{"compound": "BaAlH₅", "space_group": "Pna2₁", "method": "r2SCAN", "crystallographic density Dx [g/cm3]": 3.43, "formation energy ΔEcp relative to the most competing phases [meV atom⁻¹]": -42, "cohesive energy [eV per atom]": 2.91}
{"compound": "TlAlO₂", "space_group": "R32", "system": "Mg incorporated on the Al sublattice", "method": "the study of a defect (r2SCAN, against HSE06's band edges, with one trapped carrier's self-interaction removed)", "mid-gap defect formation energy in the most favourable chemical-potential limit [eV]": 0.63}
{"compound": "NaGaI₃Cl", "space_group": "P2₁/c", "method": "PBEsol", "E_f [eV per atom]": -0.92}
{"compound": "K₃MoH₉", "space_group": "P6₃/mmc", "method": "r2SCAN+rVV10", "crystallographic density Dx [g/cm3]": 2.08, "formation energy ΔEcp relative to the most competing phases [meV atom⁻¹]": -72, "cohesive energy [eV per atom]": 2.61}
{"compound": "Li4Mg2ON2", "space_group": "R3m", "method": "HISS", "calculated electronic band gap at the HISS level [eV]": 3.15, "calculated HISS minimum direct gap minus fundamental gap [eV]": 0.00}
{"compound": "YbHCl", "space_group": "P4/nmm", "method": "r2SCAN", "cell volume per atom [Å^3/atom]": 16.2}
{"compound": "kawazulite (Bi₂Te₂Se)", "method": "rev-vdW-DF2", "crystallographic density Dx [g/cm3]": 7.53, "formation energy ΔEcp relative to the most competing phases [meV atom⁻¹]": -7, "measured": "density = 8.08 g/cm³ (kawazulite, calculated from X-ray cell)"}
{"compound": "MgHf₃N₄", "space_group": "Pm3̄m", "method": "r2SCAN, from the optical spectrum", "free-carrier plasma energy [eV]": 6.70}
{"compound": "sodium cuprate(III)", "space_group": "C2/m", "method": "r2SCAN", "largest principal effective mass of holes [mₑ]": 19.13, "DOS effective mass md* for holes [mₑ]": 5.50, "separation ΔE between the top valence band and the next lower band at the hole band edge [eV]": 1.47, "smallest separation ΔE_min to the next band for near-edge hole states [eV]": 0.88}
{"compound": "LiMgH₃", "space_group": "R3c", "method": "r2SCAN", "crystallographic density Dx [g/cm3]": 1.22, "formation energy ΔEcp relative to the most competing phases [meV atom⁻¹]": 9, "cohesive energy [eV per atom]": 2.40}
{"compound": "CaPt₄Si₄", "space_group": "I4/m", "method": "r2SCAN", "magnetization M [μB per atom]": 0.00}
{"compound": "K₂ZnPF", "space_group": "P6₃/mmc", "method": "an independent-particle absorption spectrum (r2SCAN+rVV10, shifted to HSE06's gap)", "Δn(589 nm)": 0.721, "refractive index at 589 nm": 2.44, "calculated offset of the absorption edge above Eg [eV]": 0.05}
{"compound": "DyTl₂In", "space_group": "P4/mmm", "method": "r2SCAN", "crystallographic density Dx [g/cm3]": 11.10, "formation energy ΔEcp relative to the most competing phases [meV atom⁻¹]": 13, "density of states at the Fermi level [per eV per atom]": 0.52}
{"compound": "Ga₂AsSeCl", "space_group": "Pmn2₁", "method": "r2SCAN", "m*_DOS,e [mₑ]": 0.23, "effective electron mass mn* in the direction of lowest mass [mₑ]": 0.15, "effective electron mass mn* in the direction of largest mass [mₑ]": 0.36, "interband spacing to the next-higher band at the electron band edge [eV]": 0.68, "DOS effective mass md* for holes [mₑ]": 1.01, "smallest principal effective mass of holes [mₑ]": 0.13}
{"compound": "RbAlSn", "space_group": "P4/nmm", "method": "phonons alone in r2SCAN, at 300 K", "r2SCAN electron mean free path at room temperature [nm]": 8.4}
{"compound": "Zn2SiO4", "space_group": "I-4", "method": "r2SCAN", "cell volume per atom [Å^3/atom]": 12.1, "measured": "Zn2SiO4 (R-3): volume = 12.46 Å³/atom (diffraction)"}
{"compound": "LiN3", "space_group": "C2/m", "method": "DD-r2SCANH", "smallest vertical gap relative to the band gap Eg, both from DD-r2SCANH [eV]": 0.52}
{"compound": "gallium antimonate", "space_group": "P2₁/c", "method": "HSE06", "calculated energy gap [eV]": 3.20}
{"compound": "NaTcO3", "space_group": "Pm-3m", "method": "PBEsol", "E_f [eV per atom]": -1.68}
{"compound": "thallium tetrafluoroaluminate", "space_group": "I4/mcm", "method": "HSE06", "calculated Eg^dir [eV]": 5.46, "crystallographic density Dx [g/cm3]": 5.96, "formation energy ΔEcp relative to the most competing phases [meV atom⁻¹]": -10, "measured": "TlAlF4 (tetragonal, P4/mmm): density = 6.09 g/cm³"}
{"compound": "TiNb₂Au₂", "space_group": "I4mm", "method": "PBEsol", "intrinsic resistivity at 300 K [μΩ·cm]": 32.7}
{"compound": "FrLaO₂", "space_group": "P6₃/mmc", "method": "HSE06", "calculated Eg^dir [eV]": 4.13, "calculated SOC-corrected band gap [eV]": 4.03, "crystallographic density Dx [g/cm3]": 7.52, "formation energy ΔEcp relative to the most competing phases [meV atom⁻¹]": -14}
{"compound": "K2Hg3Sn2F12", "space_group": "C2/m", "method": "r2SCAN", "static εr": 11.5}
{"compound": "Cs₂SiB₄O₉", "space_group": "C2", "method": "HSE06", "calculated energy gap [eV]": 6.43}